Crystal; Symmetry; Case; Method; Remark; Result; experiment
(010) BaGeNi surface; Pnma, orthorhombic; film thickness 4.2 Å; r²SCAN; -; E_vac − E_VBM 2.6 eV; -
BaFeNiP2; C2, monoclinic; -; GAM; -; "density of states N(E) averaged over approximately EF ± 0.4 eV 0.599 states/eV per atom; highest spin moment of any atom 2.269 μB"; -
Co3Fe2Ni2Pt; Cmmm, orthorhombic; -; r2SCAN+rVV10; -; "density of states N(E) averaged over approximately EF ± 0.4 eV 0.630 states/eV per atom; spin polarization near EF -56.05 %; highest spin moment of any atom 3.122 μB"; -
(100) Fe5Ga surface; Cmmm, orthorhombic; film thickness 5.9 Å; PBEsol; -; total magnetic moment per atom 2.0 Bohr magnetons per atom; -
CsH2PO4; Fdd2; -; r²SCAN; -; CBM effective mass 0.48 m₀; -
Lu2Si2O7; P43212; -; HSE06; -; calculated band gap 7.0 eV; Lu2Si2O7 (C2/m): optical gap = 7.15 eV (10 K, exciton peak in synchrotron VUV luminescence excitation)
(100) Ga2MoNb2 surface; P4/mbm, tetragonal; film thickness 10.1 Å; PBEsol; -; E_vac − EF 4.3 eV; -
GaRuV; I4mm, tetragonal; W_V, sublattice concentration 1/9; r²SCAN; -; "a-axis lattice constant 3.011 Å; cell length c 9.016 Å; average bond length at the dopant site (14 nearest neighbors) 2.788 Å; volume change per atom 0.887 %"; -
(10-11) Ni2Pd2Zn3 surface; R-3m, rhombohedral; film thickness 10.5 Å; r2SCAN+rVV10; -; surface energy γ 1.9 J/m2; -
CuScY; P31m, trigonal; Vac_Y (q = 0), supercell of 27 atoms; r2SCAN+D3(BJ); -; density of states N(E) averaged over approximately EF ± 0.4 eV 0.834 states/eV per atom; -
(100) ordered CdSn0.5Ge0.5P2 surface; I-4, tetragonal; film thickness 11.6 Å; PBEsol; -; EA 4.1 eV; -
TiCo2B4; Immm; neutral B vacancy (3-fold site), 35-atom cell; MS-B86bl; -; density of states N(E) averaged over approximately EF ± 0.4 eV 0.491 states/eV per atom; -
CsClF2; C2/m; (010) surface, 12.1 Å film; PBEsol+D3; doubtful: it includes the strain energy of another functional's geometry; surface energy γ 0.2 J/m2; -
Hf2NTi; Immm, orthorhombic; -; r2SCAN+SOC; -; atomic volume 16 Å3/atom; -
(110) ordered Ba0.5Sr0.25Ca0.25 surface; F-43m, cubic; film thickness 6.6 Å; r2SCAN+SOC; doubtful; density of states N(E) averaged over approximately EF ± 0.2 eV 1.389 states/eV per atom; -
CaNi4Al8; C2/m; neutral Ca-on-Ni antisite, 26-atom cell, from the pure elements; r2SCAN+rVV10; -; formation energy E_f 4.9 eV; -
PSU; P4/nmm, tetragonal; Vac_S (q = 0), supercell of 24 atoms; HISS; -; "net spin magnetic moment per cell 17.85 μB; highest spin moment of any atom 2.394 μB"; -
Ba3Pd7In2; C2/m; (100) surface, 14.0 Å film; r2SCAN+SOC; -; E_vac − EF 3.3 eV; -
(110) AsLa2Pt surface; Cmcm, orthorhombic; film thickness 8.1 Å; MGGAC; -; E_vac − EF 2.3 eV; -
In3P2As; P63mc; neutral P vacancy (site 1 of 2), 36-atom cell; r²SCAN; -; "mean outward displacement of first-shell atoms from the defect site -0.254 Å; maximum atomic displacement in the host lattice 0.355 Å"; -
(110) AlCuNi2 surface; Pmmm, orthorhombic; film thickness 4.1 Å; PBEsol+DMFT; -; "largest lasting magnetic moment of any d shell in the paramagnetic regime 0.099 μB; maximum equal-time d-shell moment 0.963 μB; mass enhancement m*/m 1.344"; -
Ru2CoNi2Al5; P4/mmm; -; r²SCAN; -; E_f -0.7 eV atom⁻¹; -
Ti6AuGa5; Immm; W substituting for Ti (next to 2 Au, 6 Ga and 4 Ti), 1 in 18; HSE06; -; density of states N(E) averaged over approximately EF ± 0.4 eV 0.517 states/eV per atom; -
(100) FLaPRh surface; P4/nmm, tetragonal; film thickness 3.9 Å; r2SCAN+SOC; -; density of states N(E) averaged over approximately EF ± 0.2 eV 0.382 states/eV per atom; -
AlGe3La2Rh4; P-4m2, tetragonal; Vac_Ge (q = 0) (4-fold site), supercell of 30 atoms; HSE06; -; density of states N(E) averaged over approximately EF ± 0.4 eV 0.369 states/eV per atom; -
ZrNiGe; Pnma; -; PBEsol; -; atomic volume 15 Å3/atom; -
pyrite-type palladium dinitride; -; -; HSE06; -; calculated HOMO-LUMO gap 0.121 eV; -
Ca2O4Pt; Pbam, orthorhombic; Vac_O (q = 0) (next to 4 Ca and 1 Pt), relative to the pure elements, supercell of 28 atoms; r2SCAN+D3(BJ); -; formation energy E_f 3.9 eV; -
Mg2C3; Pnnm; Ag substituting for Mg, 1 in 16; r²SCAN; -; "net spin magnetic moment per cell 0.937 μB; highest spin moment of any atom 0.070 μB"; -
(001) Cu4Si2Y3 surface; C2/m, monoclinic; film thickness 23.0 Å; r2SCAN+SOC; doubtful: the cells may differ in a second way, such as a distortion that only some of them made, so their differences needn't come from the stated change; E_vac − EF 3.0 eV; -
(11-20) CMoTi surface; R3m, rhombohedral; film thickness 7.5 Å; r²SCAN; -; calculated band gap 0.0 eV; -
Ag4AuBa5; P4/mmm, tetragonal; Vac_Ba (q = 0) (site 1 of 3), supercell of 40 atoms; r²SCAN; -; "mean outward displacement of first-shell atoms from the defect site 0.566 Å; maximum atomic displacement in the host lattice 1.256 Å"; -